DFT results

## GaAlN2 [P4/nmm]
GGA-PBEsol results
volume per atom: 8.9 A^3/atom

## ordered ZrTa0.5Nb0.5Ge [Immm], biaxially strained by +3% in the (001) plane
DFT-LDA results
volume per atom: 18.6 A^3/atom

## AlB2As3 [Cm]
r²SCAN+rVV10 results
volume per atom: 16.5 A^3/atom

## SrLiAs [P-6m2]
rSCAN results
volume per atom: 24.2 A^3/atom
observed: SrLiAs (Pnma): volume = 23.13 Å³/atom (295 K, diffraction)

## LuYB2 [P-1]
r²SCAN+D3(BJ) results
volume per atom: 17.2 A^3/atom

## HfNb2AlC4 [Pmmm]
LAK results
volume per atom: 11.3 A^3/atom

## NaSbSe2 [R-3m]
PET-OMat-S+D3(BJ) (machine-learned potential) results
volume per atom: 25.0 A^3/atom

## Ti3C2N [P-3m1], +1.6% strain applied along the [1-100] axis
SevenNet-l3i5 (machine-learned potential) results
volume per atom: 10.1 A^3/atom

## Al4Lu3Y [Im-3m]
DFT-LDA results
volume per atom: 20.7 A^3/atom

## B8 aluminum arsenide
MS1 results
volume per atom: 18.1 A^3/atom
observed: AlAs (F-43m): volume = 22.67 Å³/atom (diffraction)

## CdInMn [Pmmm]
PET-OMat-S (machine-learned potential) results
volume per atom: 20.0 A^3/atom

## CaNaBN2 [I-4m2]
r²SCAN results
volume per atom: 17.7 A^3/atom

## Pb2Si2CGe3 [Cm]
DFT-LDA results
volume per atom: 21.5 A^3/atom

## Sb4Se3 [Pnma], at p = 0.5 GPa
rVV10 results
volume per atom: 31.8 A^3/atom

## WTiS2Te2 [P-6m2], -1% strain applied along the [11-20] axis
rVV10 results
volume per atom: 22.8 A^3/atom

## Ti6Ta3ZrHf2 [Cmmm]
r²SCAN results
volume per atom: 18.8 A^3/atom

## CsRbIn2Br6 [Cm]
PET-OMAD-S+D3(BJ) (machine-learned potential) results
volume per atom: 36.9 A^3/atom

## ordered Sn0.625Si0.375 [Cm]
rev-vdW-DF2 results
volume per atom: 29.7 A^3/atom

## ZrGeO4 (zirconium germanate) [Cmmm]
SevenNet-l3i5 (machine-learned potential) results
volume per atom: 11.5 A^3/atom
observed: ZrGeO4 (I41/a): volume = 10.41 Å³/atom (diffraction)

## TlKSeS [Ima2]
GGA-PBEsol results
volume per atom: 27.0 A^3/atom

## ordered Sr2Se0.5S2.5 [Cm]
PET-OMAD-S (machine-learned potential) results
volume per atom: 25.2 A^3/atom

## CaAu5Zn [I-4m2]
HSE results
volume per atom: 19.2 A^3/atom

## V3Hf [Fm-3m]
r²SCAN results
volume per atom: 15.3 A^3/atom

## ordered YZn2Al0.5Ga1.5 [C222]
GGA-PBEsol results
volume per atom: 17.6 A^3/atom